First-principles data

DFT (PBEsol) predicts that CuGaAsCl (Cc) (+1.5% uniaxial strain along [010]) has a calculated min. direct gap of 0.384 eV.

HSE06@PBE predicts that orthorhombic Cs2Ba2Cl3I3 (Pmmm, orthorhombic) has a calculated min. direct gap of 4.694 eV.

Measurements on unstrained BaTiO3 (tetragonal, P4mm) find a smallest direct gap of 3.13 eV (single crystal, 298 K, from k^2 extrapolation, optical absorption edge). GW (G0W0@PBE) predicts that BaTiO3 (Amm2) (+3% biaxial strain in the (001) plane) has a calculated min. direct gap of 3.931 eV.

When MgZnO2 (alloy, P63mc) is measured, the band gap is 4.5 eV (film). r2SCAN+D3(BJ) predicts that MgZnO2 (P3m1) has a calculated min. direct gap of 2.292 eV.

HSE06 hybrid DFT gives SiC7 (P-43m) a calculated min. direct gap of 4.427 eV.

DFT (PBEsol) predicts that trigonal Sc2GaN3 (P-3m1, trigonal) (-2.25% biaxial strain in (0001), no Poisson relaxation) has a calculated min. direct gap of 1.815 eV.

DFT (PBEsol) gives orthorhombic Hf3ZrSe8 (Pmm2, orthorhombic) (remark: doubtful: the gap is so narrow that the bands may be crossed or inverted) a calculated min. direct gap of 0.160 eV.

As measured, Ba2In2O5 (Ima2) has an optical gap of 2.94 eV (at an unstated temperature, by diffuse reflectance spectroscopy, on a polycrystal). DFT (PBEsol) predicts that orthorhombic Ba2In2O5 (+2% strain along the [100] axis, no transverse cell relaxation) has a calculated min. direct gap of 0.889 eV.

PBE0@PBE gives monoclinic Zn2SO4 (P2/c, monoclinic) ((001) biaxial strain, ε = +0.75%) a calculated min. direct gap of 4.935 eV.

HSE06 hybrid DFT predicts that rhombohedral ZrNI (R-3m, rhombohedral) ((0001) biaxial strain, ε = -1.5%) has a calculated min. direct gap of 2.638 eV.

When MgZn2O3 (alloy, P63mc) is measured, the band gap is 3.99 eV (film, optical transmission). PBE0@PBE gives hexagonal MgZn2O3 (P63mc, hexagonal) a calculated min. direct gap of 3.938 eV.

GW (G0W0@PBE) predicts that trigonal Mg2ZnO3 (P-3m1, trigonal) ((0001) biaxial strain, ε = -2%) has a calculated min. direct gap of 5.832 eV.

HSE06 hybrid DFT predicts that cubic GeTe (Fm-3m, cubic) (remark: doubtful: the step to a band edge, which was taken from another method's bands, may not hold here) has a calculated min. direct gap of 0.526 eV.

WC gives monoclinic MgCdZn2Si2O8 (C2, monoclinic) a calculated min. direct gap of 2.708 eV.

PBE0@PBE gives rhombohedral MgCdSnGeO6 (R3, rhombohedral) ((0001) biaxial strain, ε = -3%) a calculated min. direct gap of 4.200 eV.

optB88-vdW gives monoclinic W3MoSe4Te4 (Cm, monoclinic) ((100) biaxial strain, ε = +1.6%) a calculated min. direct gap of 0.737 eV.

r2SCAN meta-GGA predicts that Ga4Al2P5As (Pmm2) has a calculated min. direct gap of 1.884 eV.

Experimentally, ZrO2 (monoclinic, P21/c) has a smallest direct gap of 5.3 eV (electron energy loss spectroscopy). HSE06@PBE gives anatase-type ZrO2 a calculated min. direct gap of 6.100 eV.

DFT-LDA gives cubic MgHgIn4S8 (F-43m, cubic) ((110) biaxial strain, ε = +4.5%) a calculated min. direct gap of 0.319 eV.

r2SCAN meta-GGA gives rhombohedral Al4PAs2Sb (R3m, rhombohedral) (+1% strain applied along the [0001] axis) a calculated min. direct gap of 1.215 eV.

Experiment gives unstrained GaN (zincblende, F-43m) a band gap of 3.3 eV (0 K, direct). GW (G0W0@PBE) gives zincblende GaN (lattice fixed to that of AlN) a calculated min. direct gap of 3.590 eV.

In the lab, unstrained AlAs (F-43m) shows a smallest direct gap of 2.9 eV (300 K). HSE06@PBE predicts that AlAs ([110], [001] shear strain component = +6.75%) has a calculated min. direct gap of 2.327 eV.

HSE06@PBE predicts that orthorhombic Ga7AlSb8 (Pmm2, orthorhombic) ((001) biaxial strain, ε = -1.6%) has a calculated min. direct gap of 0.903 eV.

Measurements on TiO2 (anatase, I41/amd) find a smallest direct gap of 3.5 eV. PBEsol0 predicts that orthorhombic TiO2 (Pnma, orthorhombic) has a calculated min. direct gap of 5.472 eV.